First-principles data

With PBE0, we obtain for cubic GaVCo2 (Fm-3m) a net magnetic moment of 0.50 μB per atom. In experiments on it, the saturation moment per atom is 0.487 μB (L2_1).
Calculations on Ba2YCu4O8 (Cmmm) with r2SCAN (remark: in its own antiferromagnetic order) yield a net magnetic moment of 0.00 μB per atom.
Calculations on EuVO4 (I41/amd) with LDA yield a net magnetic moment of 1.00 μB per atom.
Calculations on MAX-phase V2GeC with PBE+D3 yield a net magnetic moment of 0.00 μB per atom.
Calculations on half-Heusler SnPtMn with revPBE yield a net magnetic moment of 1.26 μB per atom. Experimentally, SnPtMn (F-43m) has a saturation moment per atom of 1.14 μB (C1b).
With SCAN, we obtain for hexagonal V6BaO11 (P6_3/mmc) a net magnetic moment of 0.56 μB per atom.
With LDA, we obtain for V2CAs MAX phase a net magnetic moment of 0.00 μB per atom.
With PBE0, we obtain for trigonal RbFeMo2O8 (rubidium iron molybdate) (P-3m1) (remark: in its own antiferromagnetic order) a net magnetic moment of 0.00 μB per atom.
Calculations on hcp Tb (P63/mmc) with LDA (remark: 4f moments left out) yield a net magnetic moment of 0.00 μB per atom. Experiment gives it a saturation moment per atom of 9.34 μB (magnetization).
With MS2, we obtain for B2 LuIr (Pm-3m) a net magnetic moment of 0.00 μB per atom.
Calculations on almandine garnet Al2Fe3Si3O12 with RPBE yield a net magnetic moment of 0.20 μB per atom.
With SCAN, we obtain for URu2Si2 (I4/mmm) a net magnetic moment of 0.46 μB per atom.
Calculations on monoclinic CuCdSe2O6 (P2_1/c) with PBEsol (remark: in its own antiferromagnetic order) yield a net magnetic moment of 0.00 μB per atom.
Calculations on AlB2-type uranium diboride with MS2 yield a net magnetic moment of 0.00 μB per atom.
Calculations on lacunar spinel Nb4GaS8 with BEEF-vdW yield a net magnetic moment of 0.00 μB per atom.
Calculations on cubic Laves phase Zn2Hf with rVV10 yield a net magnetic moment of 0.20 μB per atom.
Calculations on tetragonal Ag2Gd (I4/mmm) with PBE0 (remark: in its own antiferromagnetic order) yield a net magnetic moment of 0.00 μB per atom.
Calculations on delta-titanium dihydride (Fm-3m) with RPBE yield a net magnetic moment of 0.04 μB per atom.
Calculations on Ni2MnIn (Fm-3m) with r2SCAN+rVV10 yield a net magnetic moment of 1.20 μB per atom. As measured, it has a saturation moment per atom of 1.028 μB (5 K, SQUID magnetometry).
With vdW-DF3-opt2, we obtain for orthorhombic Fe7C3 (Pnma) a net magnetic moment of 1.15 μB per atom.
With BEEF-vdW, we obtain for tetragonal triuranium silicide a net magnetic moment of 0.00 μB per atom.
With HSE06, we obtain for cubic Ni3Si (trinickel silicide) (Pm-3m) a net magnetic moment of 0.06 μB per atom.
With rev-vdW-DF2, we obtain for orthorhombic Rh2Si (Pnma) a net magnetic moment of 0.00 μB per atom.
With PBE, we obtain for LiCa3OsO6 (R-3c) (remark: in its own antiferromagnetic order) a net magnetic moment of 0.00 μB per atom.
With OFR2, we obtain for bcc iron (Im-3m) a net magnetic moment of 2.14 μB per atom. Experimentally, it has a saturation moment per atom of 2.2 μB (bcc, 0 K).
With MS2, we obtain for joegoldsteinite (manganese thiochromite) a net magnetic moment of 0.14 μB per atom. In the lab, it shows a saturation moment per atom of 0.186 μB (spinel, low temperature, canted Mn sublattice).
With rev-vdW-DF2, we obtain for spinel tricobalt tetroxide (remark: in its own antiferromagnetic order) a net magnetic moment of 0.00 μB per atom.
With BLYP, we obtain for rock salt uranium mononitride a net magnetic moment of 0.73 μB per atom.
With PBEsol, we obtain for orthorhombic yttrium orthoferrite (remark: in its own antiferromagnetic order) a net magnetic moment of 0.00 μB per atom.
Calculations on Pd2MnSn (Fm-3m) with AM05 yield a net magnetic moment of 1.02 μB per atom. In experiments on Pd2MnSn (Fm-3m), the saturation moment per atom is 1.058 μB (saturation magnetisation).
Calculations on Ba2NiWO6 (Fm-3m) with revPBE+D3 (remark: in its own antiferromagnetic order) yield a net magnetic moment of 0.00 μB per atom.
With revPBE+D3, we obtain for MnP-type cobalt monophosphide a net magnetic moment of 0.00 μB per atom.